Simulation summary

Task: estimate the vdW-DF-cx result for corundum vanadium trioxide.
Answer: magnetic moment 0.42 μB per atom

Q: What does HSE06 give for MgEu4Se2Te3 [R3m, No. 160]?
A: The magnetic moment is 2.80 μB per atom.

Q: What does PBEsol+SOC give for AuRh [Fddd, No. 70]?
A: The magnetic moment is 0.37 μB per atom.

Task: estimate the WC result for tetrataenite (FeNi) (-1.5% uniaxial strain along [100]).
Answer: magnetic moment 1.61 μB per atom
Experiment gives unstrained Fe0.5Ni0.5 (alloy, Fm-3m) a saturation moment per atom of 1.69 μB (experimental value quoted from Swartzendruber et al.).

Q: What does HSE06 give for MgNi5 [Cmmm]?
A: The magnetic moment is 0.57 μB per atom.

Task: estimate the LDA+U result for Mn2Sr3O8 [R-3m, No. 166].
Answer: magnetic moment 0.31 μB per atom

Q: What does HSE06 give for GaFe3 [Immm, No. 71] (+2% uniaxial strain along [010])?
A: The magnetic moment is 2.17 μB per atom.

Task: estimate the r2SCAN result for FeMn3Ti2 [R-3m, No. 166] (remark: doubtful).
Answer: magnetic moment 0.90 μB per atom

Q: What does optB88-vdW give for GaIn2Co3Sc6 [Cmmm, No. 65]?
A: The magnetic moment is 0.14 μB per atom.

Q: What does r2SCAN give for L21 SnRh2Mn?
A: The magnetic moment is 1.26 μB per atom.
When it is measured, the saturation moment per atom is 0.775 μB (L21, spontaneous magnetisation at 4.2 or 5 K).

Task: estimate the PBEsol result for MnBaCs2Br6 [P-3m1, No. 164].
Answer: magnetic moment 0.50 μB per atom

Q: What does AM05 give for RhZnF6 [R-3, No. 148] (+2.4% biaxial strain in the (0001) plane)?
A: The magnetic moment is 0.13 μB per atom.

Task: estimate the PBEsol result for nickel tungsten oxide [P2/c, No. 13] (+2% biaxial strain in the (001) plane) (remark: not the ground state).
Answer: magnetic moment 0.33 μB per atom

Task: estimate the HISS result for Co4SiGe [P4/mmm] (remark: doubtful: the cells may be in different spin or electronic states, so their differences needn't come from the stated change).
Answer: magnetic moment 1.28 μB per atom

Task: estimate the LDA result for Co3IrHf2 [R-3m, No. 166].
Answer: magnetic moment 0.41 μB per atom

Task: estimate the TASK result for Ti2CoSi [F-43m] (on the lattice of Ti2CoGa).
Answer: magnetic moment 0.75 μB per atom